Simulation summary

* Co$_{3}$Ag$_{2}$Cu$_{2}$ (space group Cm), at 10 GPa: MVS magnetic moment 0.77 μ_B/atom
* β-lead dioxide, +1% biaxial strain in the (110) plane, other dimensions held: r2SCAN meta-GGA elastic strain energy 3.073 meV per atom, average in-plane normal stress (+ tensile, − compressive) 3.830 GPa
* Mo$_{4}$VSTe$_{9}$ (space group Cm): HISS theoretical band gap E$_{g}$ 0.00 eV
* SrCa$_{2}$TeN$_{4}$ (space group Pmn2$_{1}$): HSE06 hybrid DFT volume 18.3 Å3/atom
* B$_{4}$N$_{2}$PSb (space group Cm), -3% biaxial strain in the (100) plane, other dimensions held: r²SCAN+rVV10 (remark: doubtful) elastic strain energy 30.86 meV per atom
* ScBr$_{2}$I (space group P6$_{3}$/mmc): DFT (PBEsol) E$_{f}$ -1.34 eV atom⁻¹
* Zr$_{6}$Al$_{2}$PN (space group C2/m): HSE06 hybrid DFT electronic density of states near the Fermi level (within about 0.2 eV) 0.442 states/eV per atom
* Na3ScCl6 (space group R-3): DFT (PBEsol) Hill-averaged shear modulus G$_{H}$ 10.62 GPa, Young's modulus E in the Hill approximation 27.73 GPa, C11 35.28 GPa, C12 16.41 GPa, C13 18.10 GPa
* ScSeF (space group P63mc): HSE06 hybrid DFT (remark: doubtful) hole effective mass m$_{h}$* harmonically averaged over directions 1.949 m0
* MgSc2Sn2 (space group P4/mbm): SevenNet-l3i5 (machine-learned potential) volume 23.6 Å3/atom
* K3BrI2 (space group Imm2): r2SCAN meta-GGA (remark: without LO-TO splitting) maximum zone-center phonon frequency (no LO-TO splitting) 123 cm^-1
* AlCo$_{3}$ (space group Pm$\bar{3}$m), +3% biaxial strain in the (001) plane, other dimensions held: HLE17 electronic density of states near the Fermi level (within about 0.2 eV) 0.547 states/eV per atom, mean magnitude of the group velocity on the Fermi surface 3.282 10⁵ m/s, spin polarization near the Fermi level -33.34 %, largest atomic spin magnetic moment 1.534 μB
* In2GaAl2BAs6 (space group P1), Cm order with 50% unlike pairs: PET-OMAD-S+D3(BJ) (machine-learned potential) relative energy vs. the Cm ordering with 30% heteroatomic pairs -0.688 meV per atom
* GeSi$_{12}$C (space group R3m), +0.5% biaxial strain in the (0001) plane: r2SCAN meta-GGA unit-cell edge length a 3.783 Å, c 64.61 Å, crystal density 2.623 g/cm³, average distance from each atom to its closest neighbor 2.267 Å, distance from silicon to the closest atom in its first coordination shell 1.911 Å, first-shell Si bond distance (max.) 2.396 Å
* TaIrCo$_{6}$ (space group P4/mmm): TM (remark: doubtful) E$_{f}$ -0.03 eV atom⁻¹
* Zn2Sb2O7 (space group C2/m), +2.4% uniaxial strain along [001], other dimensions held: AK13 electron effective mass m* 0.37 m0
* γ-MoC (space group P-6m2), -0.75% biaxial strain in the (0001) plane: DFT (PBEsol) volume 10.0 Å3/atom
* ordered Zn$_{0.5}$Hg$_{0.5}$S$_{0.5}$Se$_{0.5}$ (space group P2/m): MS0 E$_{f}$ -0.13 eV atom⁻¹
* MgPd5Sn (space group P4/mmm): rVV10 electronic density of states near the Fermi level (within about 0.2 eV) 0.626 states/eV per atom, Hill-averaged shear modulus G$_{H}$ 36.86 GPa, Young's modulus E in the Hill approximation 100.2 GPa, C11 147.8 GPa, C12 93.43 GPa, C13 112.2 GPa
* C$_{24}$H$_{16}$S$_{2}$ (space group P2$_{1}$/c), at 2 GPa: r²SCAN+D3(BJ)-ATM volume 8.7 Å3/atom; vs experimental value: C24H16S2 (P21/c) at ambient pressure: volume = 10.14 Å³/atom (293 K, diffraction)
* Mg4CuS5 (space group Immm): r2SCAN meta-GGA E$_{f}$ -1.32 eV atom⁻¹
* diniobium carbide (space group P$\bar{3}$m1), +1.2% shear strain between [1-100] and [11-20]: r2SCAN meta-GGA average distance from each atom to its closest neighbor 2.189 Å, distance from niobium to the closest atom in its first coordination shell 2.189 Å, first-shell Nb bond distance (max.) 2.206 Å
* manganese(II) oxide (space group P6$_{3}$mc), on the lattice of CdO: TM largest atomic spin magnetic moment 4.500 μB; vs experimental value: unstrained MnO (Fm-3m): ordered moment = 5 μB (for Mn, neutron diffraction)
* ordered Zn$_{0.5}$Cd$_{0.5}$O$_{2}$ (space group P2$_{1}$/c): DD-RSH-CAM theoretical E$_{g}$ (direct) 5.457 eV
* KNa2YCl6 (space group R3), +3% biaxial strain in the (0001) plane: r2SCAN meta-GGA volume 28.8 Å3/atom
* FeNbO4 (space group P-1): PBE+U E$_{f}$ -2.51 eV atom⁻¹
* Cs$_{2}$CaMn$_{2}$Te$_{4}$ (space group C2/m), +0.8% biaxial strain in the (010) plane: r2SCAN meta-GGA (remark: doubtful) electron effective mass m* 3.33 m0
* Bi4S3 (space group R-3m): r²SCAN+D3(BJ) volume 28.6 Å3/atom
* HfTiZr4Si4 (space group P4/m), +2% biaxial strain in the (001) plane: PET-OMat-S (machine-learned potential) volume 18.6 Å3/atom
* CoRu$_{6}$ (space group R$\bar{3}$m): DFT (PBEsol) electronic density of states near the Fermi level (within about 0.2 eV) 1.202 states/eV per atom, spin polarization near the Fermi level -3.66 %, largest atomic spin magnetic moment 1.173 μB
* B1-molybdenum mononitride (space group Fm$\bar{3}$m): DFT (PBEsol) crystal density 9.246 g/cm³, average distance from each atom to its closest neighbor 2.145 Å, unit-cell edge length a 4.291 Å, ⟨d⟩ from the Mo site to its 6 NNs 2.145 Å; vs experimental value: MoN (B1 (NaCl type), Fm-3m): a = 4.212 Å (film, reactive rf sputtered); MoN (phase not stated): density = 9180 kg/m³, or 9.18 g/cm³
* SrLaAgSe$_{3}$ (space group C2/m), +1.5% biaxial strain in the (010) plane: rSCAN theoretical band gap E$_{g}$ 1.25 eV